Calculated properties

At the PBEsol level, a (110) film of Sc3RuAg2 (about 9 Å thick (on the ordered crystal's own axes), with Mg for the outermost Ag) shows a work function of 4.10 eV.
According to PBEsol, the (110) surface of CdSiP2 (space group I-42d) (10.0 Å film) has an EA of 4.45 eV.
At the r2SCAN+D3(BJ)-ATM level, YScO2 (space group R-3m) (remark: doubtful: it includes the strain energy of another functional's geometry) shows a formation energy of -3.21 eV/atom.
According to vdW-DF-C09, C-site N (site 6 of 8) in monoclinic TiSi7C8 (space group Cm) (1 in every 16 substituted) (remark: doubtful: the moment doesn't fit the electron count, so bands are partly filled on this k-mesh) has a net spin magnetic moment per cell of 0.811 Bohr magnetons and a largest on-site spin moment of 0.313 Bohr magnetons.
At the HSE06 level, rhombohedral Ga7N4P3 (space group R3m) shows a formation energy of -0.26 eV/atom.
According to r2SCAN, hexagonal ZrZn3 (space group P63/mmc) has an a-axis length of 5.840 Å and a lattice parameter c of 4.336 Å.
At the SevenNet-l3i5 (machine-learned potential) level, PtBi2 (space group Pnnm) shows a G_Hill of 14.47 GPa, a Hill Young's modulus E_H of 40.98 GPa, a Poisson's ratio ν_H in the Hill approximation of 0.416, a polycrystalline longitudinal sound velocity of 2.857 km/s, a transverse wave speed c_T in a polycrystalline solid of 1.083 km/s and an elastic Debye temperature θ_D of 121.2 K. In experiments on PtBi2 (cubic beta phase, Pa-3), the Debye temperature is 199 K (single crystal, calorimetric, relaxation calorimetry).
At the r2SCAN level, Rh-site Fe in hexagonal BaRh3B2 (space group P6/mmm) (1 in every 18 substituted) shows an a-axis length of 5.727 Å, a lattice parameter c of 2.952 Å, an average distance from the dopant site to its 4 nearest neighbors of 2.110 Å and a volume change per atom of -0.853 %.
According to PBEsol, TaRuFeAl (space group F-43m) has a cell volume per atom of 13.5 Å³/atom.
At the LDA level, Ge-site Si in tetragonal Mg2AgGeTe4 (space group I-42m) (1 in every 5 substituted) (remark: doubtful: it includes the strain energy of another functional's geometry) shows a substitution energy of 0.08 eV.
At the HSE06 level, the (001) surface of orthorhombic Sc2S3 (space group Fddd) (5.5 Å thick layer) shows an E_surf of 0.61 J/m^2.
At the PBEsol level, the (101) surface of tetragonal TiNb2Ga2 (space group P4/mbm) (12.4 Å thick layer) shows a computed band-gap energy of 0.00 eV.
According to PBEsol, Cr substituting for Al in rhombohedral BiAlO3 (space group R3c) (1 in 8) has a computed largest E_g near the Fermi energy of 1.427 eV and a computed HOMO-LUMO energy gap ΔE_HL of 1.427 eV.
At the HISS level, a (101) slab of NiCuIn4 (thickness ≈ 7 Å, indexed as {111} in the underlying cubic cell) (remark: doubtful) shows a work function of 4.19 eV.
According to PBEsol, tetragonal Pb4MgSe5 (space group I4) has a hole effective mass m_h* harmonically averaged over directions of 0.201 m₀.
At the HISS level, tetragonal PdAu2In (space group P4/mmm) shows an electronic density of states near the Fermi level (within about 0.4 eV) of 0.316 states/eV per atom.